Calculated properties

AgKCO3 (Ibca, No. 73), silicon at the carbon position (SiC), sublattice concentration 1/4
functional: DD-RSH-CAM
calculated widest band gap in the vicinity of the Fermi level: 5.421 eV
calculated energy gap between occupied and unoccupied states: 5.421 eV

Nb2BaO6 (C2/m, No. 12)
functional: PBEsol
volume per atom: 15.5 A^3/atom
measured: Nb2BaO6 (P21/c): volume = 13.86 Å³/atom (diffraction)

Ba3Al2Ge2 (Immm)
functional: PBEsol
volume per atom: 31.0 A^3/atom

Pd2La2O5 (110) (P4_2/m, No. 84), d_slab = 9.4 Å
functional: HSE06
calculated band gap Eg: 2.30 eV